Computed values

SCAN+rVV10 run on TiZrMg₂O₆ [P4mm], In_Ti center, 1 in 4 (remark: doubtful: it includes the strain energy of another functional's geometry) finished: substitution energy = 7.69 eV
PET-OMAD-S (machine-learned potential) run on ZrTl₂F₆ [P3̄m1], (101̄0)-oriented surface, 15.8 Å film finished: surface formation energy = 0.12 J/m²
r²SCAN run on Pd₂Y₇S₂ [Imm2], (010)-oriented surface, 14.9 Å film finished: E_vac − E_F = 3.62 eV
r²SCAN+D3(BJ) run on MnP-type IrSi [Pnma], (110) surface, 7.0 Å film finished: E_vac − E_F = 4.91 eV [experimental value: IrSi (Pnma): work function 5.08 eV (photoemission in UHV)]
PBEsol0 run on Li₄Ge₂S₅O [Cm] (remark: doubtful: it includes the strain energy of another functional's geometry) finished: mixing energy relative to Li₂GeO₃ and Li₂GeS₃ in the Imm2 structure = 87.56 meV per atom
r²SCAN+SOC run on ZnHg₅S₃Se₃ [P3m1], P_S center (site 3 of 3), 1 in 9 (remark: doubtful: it includes the strain energy of another functional's geometry) finished: substitution energy = 1.53 eV
PBEsol run on Mg3AgZn8 [P3m1] finished: DOS near E_F (about ±0.4 eV) = 0.244 states/eV per atom
PBEsol run on CuMgAs [P6₃mc], (101̄0)-oriented surface, 17.7 Å film finished: surface formation energy = 1.19 J/m²
HSE06 run on rutile GeO2 [P42/mnm], B substituting for Ge, 12.5% B (remark: doubtful: the cell isn't fully relaxed) finished: calculated largest eigenvalue gap in the neighborhood of the Fermi level = 2.935 eV, calculated E_gap (HOMO-LUMO) = 0.111 eV, total magnetic moment per cell = 1 μB, largest atomic spin magnetic moment = 0.345 μB [experimental value: undoped GeO2 (rutile, P42/mnm): band gap 4.68 eV]
r²SCAN run on AlY₂ [Pnma], (010)-oriented surface, 7.6 Å film finished: DOS near E_F (about ±0.2 eV) = 1.153 states/eV per atom
r²SCAN+SOC run on Pd₄MoW [P4/mmm], (110)-oriented surface, 7.7 Å film finished: E_vac − E_F = 4.61 eV
r²SCAN run on WMoIrAg [Pmma] finished: mean atomic volume = 15.3 Å3/atom